First-principles data

compound; space group; system; method; remark; result; observed
orthorhombic LaAlGe2; No. 63; -; HSE; -; electronic density of states near the Fermi level (within about 0.2 eV) 0.307 states/eV per atom; -
monoclinic RbCo3O6; No. 12; -; r²SCAN; -; "longitudinal sound velocity v_l (polycrystalline) 4.989 km/s; transverse wave speed c_T in a polycrystalline solid 2.480 km/s; Debye temperature Θ_D from the average sound velocity 348.2 K"; -
hexagonal Hf5Sn4; No. 193; Sn_Hf (q = 0) (14-fold site), 36-atom supercell; HSE; -; electronic density of states near the Fermi level (within about 0.4 eV) 0.409 states/eV per atom; -
tetragonal ScHfSb; No. 129; -; GGA-PBEsol; -; electronic density of states near the Fermi level (within about 0.4 eV) 0.797 states/eV per atom; -
Ti2Pd3; Cmcm; -; GGA-PBEsol; -; average volume per atom 15.1 Å³/atom; volume = 15.33 Å³/atom (diffraction)
monoclinic Hf2VS4Se2; No. 12; sheet, 1 ML; r²SCAN+rVV10; -; work function Φ 6.05 eV; -
tetragonal Hf2Pt9Sb; No. 123; V_Pt (q = 0) (site 1 of 4), 24-atom host supercell, chemical potentials taken from the elemental phases; PET-OMAD-S (machine-learned potential); -; E_form 0.61 eV; -
hexagonal YScCS; No. 186; (11-20) slab, slab thickness = 7.1 Å; PET-OMat-S (machine-learned potential); -; E_surf 1.35 J/m^2; -
tetragonal CaPd4P2; No. 136; (001) slab, slab thickness = 9.2 Å; r²SCAN-L; -; calculated bandgap energy 0.00 eV; -
triclinic ordered Si0.5Ge0.1875Sn0.3125; No. 1; V_Si (q = 0) (site 1 of 8), 32-atom host supercell, chemical potentials taken from the elemental phases; mBEEF; doubtful: it includes the strain energy of another functional's geometry; E_form 2.22 eV; -
rhombohedral Co3Cu4; No. 146; -; optB88-vdW; -; "electronic density of states near the Fermi level (within about 0.4 eV) 0.898 states/eV per atom; spin polarization near E_F -62.34 %; largest local magnetic moment (spin contribution) 1.473 Bohr magnetons"; -
tetragonal SrNbIr; No. 129; -; GGA-PBEsol; -; E_form -0.27 eV/atom; -
tetragonal Na2BaSiSe4; No. 121; (100) slab, slab thickness = 3.7 Å; HSE12s; doubtful: it includes the strain energy of another functional's geometry; E_surf 0.35 J/m^2; -
ZrAg4; -; (110) film, ≈14-Å-thick layer, film plane {210} in the underlying cubic frame, outermost Ag exchanged for Cu; GGA-PBEsol; -; work function Φ 4.83 eV; -
monoclinic HfSnPt2Se8; No. 10; Cr_Pt (site 2 of 2), sublattice concentration 1/4; PET-OMat-S (machine-learned potential); doubtful: it includes the strain energy of another functional's geometry; ΔE_sub -0.36 eV; -
rhombohedral MgSc2MnO6; No. 148; (11-20) slab, slab thickness = 5.3 Å; HSE; -; magnetic moment 0.30 μ_B/atom; -
tetragonal Sr4Sb2N; No. 139; -; GGA-PBEsol; -; "elastic stiffness coefficient c33 78.78 GPa; elastic stiffness coefficient c44 15.88 GPa; Hill-averaged Poisson ratio 0.282; longitudinal sound velocity v_l (polycrystalline) 3.846 km/s; transverse wave speed c_T in a polycrystalline solid 2.117 km/s; Debye temperature Θ_D from the average sound velocity 225.3 K"; -
orthorhombic copper(II) tantalate; No. 44; Co_Cu, sublattice concentration 1/4; PBE0; doubtful; calculated maximum gap around the Fermi energy 3.441 eV; undoped CuTa2O6 (phase not stated): band gap = 2.4 eV
hexagonal disodium peroxide; No. 194; Cu_i (q = 0), supercell size: 32 atoms, chemical potential limit: O-rich; r²SCAN; -; E_form 1.77 eV; -
tetragonal MnGaAl2; No. 139; (100) slab, slab thickness = 3.7 Å; r²SCAN; doubtful: the cell's symmetry or starting geometry may have kept it from a lower structure; "electronic density of states near the Fermi level (within about 0.2 eV) 0.616 states/eV per atom; spin polarization near E_F -56.54 %; largest local magnetic moment (spin contribution) 2.165 Bohr magnetons"; -
TiCrIr6; P-6m2; Ni substituting for Ir (site 2 of 2), 1 in 18; HSEsol; -; electronic density of states near the Fermi level (within about 0.4 eV) 0.405 states/eV per atom; -
tetragonal Mg2ZrFeRh4; No. 123; Sn_Mg (site 1 of 2), sublattice concentration 1/8; r²SCAN+rVV10; doubtful: it includes the strain energy of another functional's geometry; ΔE_sub -0.23 eV; -
monoclinic Sn3Ge3Se4Te2; No. 8; Bi_Te (next to 4 Ge and 2 Sn), sublattice concentration 1/6; HSE; -; calculated E_LUMO − E_HOMO 0.000 eV; -
monoclinic Nb4MnRuIr6; No. 12; -; HISS; -; magnetic moment 0.23 μ_B/atom; -
tetragonal Ti2In; No. 139; vanadium incorporated on the titanium sublattice, sublattice concentration 1/18; GGA-PBEsol; -; "cell parameter a 3.310 Å; lattice constant c 9.732 Å; ⟨d_NN⟩ (dopant site, 14-fold coordination) 3.019 Å; ΔV_atom/V_atom -0.780 %"; -
layered perovskite SRO214; -; (100) slab, slab thickness = 5.7 Å; r²SCAN; -; "mean NN distance 2.132 Å; film thickness measured between the outermost atomic centers 4.143 Å; shortest nearest-neighbor distance 1.915 Å"; -
RaSb2O6; P-31m; (10-11) surface, 11.0 Å film; LDA; -; ionization potential (IP) 6.95 eV; -
monoclinic MgSb2F8; No. 12; sheet, 2L; N12-SX; -; ionization potential (IP) 7.41 eV; -
tetragonal Mg4Au3Ga; No. 123; (110) slab, slab thickness = 9.3 Å; GGA-PBEsol; doubtful; electronic density of states near the Fermi level (within about 0.2 eV) 0.301 states/eV per atom; -
hexagonal MgPtSn; No. 189; (10-10) slab, slab thickness = 10.7 Å; HSE; -; calculated bandgap energy 0.00 eV; -
tetragonal NpOSe; No. 129; V_Se (q = 0), 24-atom supercell; GGA-PBEsol; -; "net spin magnetic moment per cell 26 Bohr magnetons; largest local magnetic moment (spin contribution) 2.869 Bohr magnetons"; -
monoclinic ordered Ga0.875Al0.125P; No. 6; H_i (q = 0), 32-atom host supercell, chemical potentials taken from the elemental phases; r²SCAN+D3(BJ); -; E_form 2.03 eV; -